{"formula": "TiZr2Mo", "sg": "Fm-3m", "xc": "PBEsol", "B0 [GPa]": 131}
{"formula": "Ca3NF3", "sg": "Pm-3m, #221", "xc": "r2SCAN", "B0 [GPa]": 82}
{"formula": "In2SSe2", "sg": "C2/m, #12", "xc": "PBEsol", "B0 [GPa]": 39}
{"formula": "Nb2WMo4", "sg": "R3m", "xc": "PBEsol", "B0 [GPa]": 259}
{"formula": "ZrPt2S2Se4", "sg": "P3m1, #156", "xc": "rVV10", "B0 [GPa]": 44}
{"formula": "alpha-B", "sg": "R-3m", "xc": "r2SCAN", "B0 [GPa]": 215, "expt.": "B (alpha-B, rhombohedral, R-3m): bulk modulus = 224 GPa (single crystal, single-crystal XRD under pressure)"}
{"formula": "Ba2SrCa", "sg": "P4mm, #99", "xc": "PBEsol", "B0 [GPa]": 11}
{"formula": "Al4P2AsSb", "sg": "P-4m2, #115", "xc": "PET-OMat-S (machine-learned potential)", "B0 [GPa]": 68}
{"formula": "Ba4PI5", "sg": "C2/m, #12", "xc": "PBEsol", "B0 [GPa]": 13}
{"formula": "Al2SbAs", "sg": "P4/mmm, #123", "xc": "PBEsol", "B0 [GPa]": 75}
{"formula": "V2ZnN", "sg": "P63/mmc, #194", "xc": "MACE-MPA-0 (machine-learned potential)", "B0 [GPa]": 172}
{"formula": "NbMoGe4", "sg": "C2/m, #12", "xc": "PBEsol", "B0 [GPa]": 167}
{"formula": "RbKNa2SeS", "sg": "Imm2, #44", "xc": "SevenNet-0 (machine-learned potential)", "B0 [GPa]": 19}
{"formula": "NbReS3Se", "sg": "P3m1", "xc": "rVV10", "B0 [GPa]": 51}
{"formula": "VReP2", "sg": "P-3m1, #164", "xc": "PET-OMat-S (machine-learned potential)", "B0 [GPa]": 173}
{"formula": "BaCaAg2P2", "sg": "P-3m1, #164", "xc": "PET-MAD-S 1.6 (machine-learned potential)", "B0 [GPa]": 59}